r2SCAN gives TiNbMnFe (P4mm) a volume of 14 Å³ per atom. r2SCAN gives Pu(HF<sub>2</sub>)F<sub>2</sub> (Cmcm, No. 63) a volume of 14 Å³ per atom. r2SCAN+rVV10 gives HgC12N6H8Cl2 (P-1) a volume of 11 Å³ per atom. When it is measured, the volume is 12.29 Å³/atom (298 K, diffraction). r2SCAN predicts that GaAl<sub>2</sub>B<sub>28</sub> (P1, No. 1) has a volume of 8 Å³ per atom.